DFT results

With GGA-PBE, we obtain for Al4P3As [Cm] a bulk modulus B of 79 GPa.

Calculations on MgGeO3 [C2/m] with GGA-PBE yield a bulk modulus B of 115 GPa. Experiment gives MgGeO3 (ilmenite, R-3) a bulk modulus of 187 GPa (cubic-anvil XRD).

Calculations on ordered AlP0.5As0.5 [Ima2] with SevenNet-l3i5 (machine-learned potential) yield a bulk modulus B of 78 GPa.

With PET-OMat-S (machine-learned potential), we obtain for W3Ni [Pm-3m] a bulk modulus B of 282 GPa.

Calculations on Ge1 O4 Pb1 [Cmmm] with SevenNet-0 (machine-learned potential) yield a bulk modulus B of 142 GPa.

With SevenNet-l3i5 (machine-learned potential), we obtain for cubic Rb3Bi [Fm-3m] a bulk modulus B of 10 GPa.

Calculations on hcp Ag [P63/mmc] with GGA-PBEsol yield a bulk modulus B of 117 GPa. Experimentally, Ag (fcc, Fm-3m) has a bulk modulus of 100 GPa.

With GFN1-xTB (tight binding), we obtain for ordered InP0.5As0.5 [Pm] a bulk modulus B of 60 GPa.

Calculations on β-PtZr with EAM (force field) yield a bulk modulus B of 151 GPa.

With SevenNet-l3i5 (machine-learned potential), we obtain for Eu3Ga intermetallic [Fm-3m] a bulk modulus B of 24 GPa.

With SevenNet-l3i5 (machine-learned potential), we obtain for the magnesium scandium niobium oxide Mg4ScNbO8 [I-4] a bulk modulus B of 84 GPa.

With SevenNet-l3i5 (machine-learned potential), we obtain for HfGeO4 [I-4m2] a bulk modulus B of 167 GPa. Experimentally, HfGeO4 (I41/a) has a bulk modulus of 242 GPa (high-pressure angle-dispersive powder X-ray diffraction).